Calculated properties

We ran DFT (LDA) on lithium lanthanum telluride (LiLaTe2) [P3m1, #156] (constrained to the LiYTe2 lattice) and found that its calculated smallest valence-to-conduction band gap at the same k-point is 1.425 eV.
When SrZrN2 [R-3m] (+1.2% biaxial strain in the (0001) plane) is calculated with DFT-HSE06, the calculated smallest valence-to-conduction band gap at the same k-point is 1.724 eV, the E_strain is 4.793 meV per atom and the average in-plane stress (tensile positive) is 4.528 GPa.
When C5Si3Ti2 [P3m1, #156] is calculated with DFT (LDA), the calculated smallest valence-to-conduction band gap at the same k-point is 0.691 eV.
When cadmium mercury tin telluride (CdHg2SnTe4) [I-4, #82] (constrained to the CdHg2ZnTe4 lattice) is calculated with DFT-r2SCAN, the calculated smallest valence-to-conduction band gap at the same k-point is 1.203 eV.
When ScHfTaO6 [P42nm] (+4.5% uniaxial strain along [100], other dimensions held) is calculated with evGW0@r2SCAN, the calculated smallest valence-to-conduction band gap at the same k-point is 5.394 eV.
We ran PBE0-1/3 on strontium lead telluride (SrPb2Te3) [P-3m1, #164] and found that its calculated smallest valence-to-conduction band gap at the same k-point is 2.550 eV.
When cadmoselite (cadmium selenide) (-1% equibiaxial strain in (10-10)) is calculated with B1WC, the calculated smallest valence-to-conduction band gap at the same k-point is 1.453 eV. In experiments on unstrained CdSe (P63mc), the band gap is 1.7 eV (bulk).
When InAl3P2Sb2 [R3m] (+0.5% biaxial strain in the (0001) plane) is calculated with DFT-HSE06, the calculated smallest valence-to-conduction band gap at the same k-point is 1.153 eV, the E_strain is 0.568 meV per atom and the average in-plane stress (tensile positive) is 0.695 GPa.
We ran DFT-HSE06 on lanthanum ditelluride [C2/m, #12] (+1.5% strain applied along the [100] axis) and found that its calculated smallest valence-to-conduction band gap at the same k-point is 1.535 eV.
We ran TASK on copper cadmium iodide (Cu2CdI4) [P-42m, #111] and found that its calculated smallest valence-to-conduction band gap at the same k-point is 2.050 eV.
When BrCl2NbO [C2/m, #12] is calculated with DD-r2SCANH, the calculated smallest valence-to-conduction band gap at the same k-point is 3.936 eV.
When ordered Mg0.75Zn0.25Te [P-43m, #215] (+4.5% equibiaxial strain in (111)) is calculated with DFT-HSE06, the calculated smallest valence-to-conduction band gap at the same k-point is 2.260 eV.
We ran DFT-HSE06 on Al2B3Ga2P7 [I-4m2, #119] and found that its calculated smallest valence-to-conduction band gap at the same k-point is 1.496 eV.
When boron nitride [P-6m2, #187] (at a pressure of 1.5 GPa) is calculated with DFT-HSE06, the calculated smallest valence-to-conduction band gap at the same k-point is 5.777 eV. In experiments on BN (hexagonal (h-BN), P63/mmc), the smallest direct gap is 6.45 eV (film, doped, 300 K, photocurrent excitation spectroscopy).
We ran DFT-HSE06 on CaBe2PAs [I4mm] and found that its calculated smallest valence-to-conduction band gap at the same k-point is 1.391 eV.
We ran HSE12s+SOC on bismuth niobate [P2/c, #13] and found that its calculated smallest valence-to-conduction band gap at the same k-point is 3.197 eV and its directionally averaged hole effective mass (harmonic mean) is 0.752 m_0. Measurements on BiNbO4 (P-1) find a band gap of 3.36 eV (powder, diffuse reflectance).